Computed values

CdBeSe2 in Pna21 | a hybrid's calculation of manganese's light (HSE06 ΔSCF on r2SCAN+U's structure, scaled to measurement) | emission energy Eem of Mn²⁺: 2.158 eV
perovskite KZnF3 in Pm-3m | a hybrid's calculation of manganese's light (HSE06 ΔSCF on r2SCAN+U's structure, scaled to measurement) | emission energy Eem of Mn²⁺: 2.137 eV
lithium calcium aluminium fluoride (LiCAF) | a hybrid's calculation of manganese's light (HSE06 ΔSCF on r2SCAN+U's structure, scaled to measurement) | emission energy Eem of Mn²⁺: 2.455 eV
BaCa2(AsO4)2 in R-3 | a hybrid's calculation of manganese's light (HSE06 ΔSCF on r2SCAN+U's structure, scaled to measurement) | emission energy Eem of Mn²⁺: 2.277 eV